SnMn₆GeC₂ (P4/mmm) by r2SCAN => magnetic moment 1.63 μ_B/atom [lab value: MnSn0.166667Ge0.166667C0.333333 (alloy, Pm-3m): saturation moment per atom = 0.144 μB (1.8 K, isothermal magnetization M(H))]
WSSe (R3m) by r2SCAN (remark: doubtful: it includes the strain energy of another functional's geometry) => E_form -0.73 eV/atom
CdMgSe₂ (R3m), on the lattice of MgZnSe2 by PBEsol => softest optical mode frequency at q = 0 (negative if unstable) 13.33 cm-1
thiogallate-type cadmium aluminum selenide, +2.4% biaxial strain in the (001) plane, other dimensions held by SevenNet-0 (machine-learned potential) => E(ε) − E(0) 5.932 meV per atom, mean in-plane stress σ∥ (positive = tensile) 1.435 GPa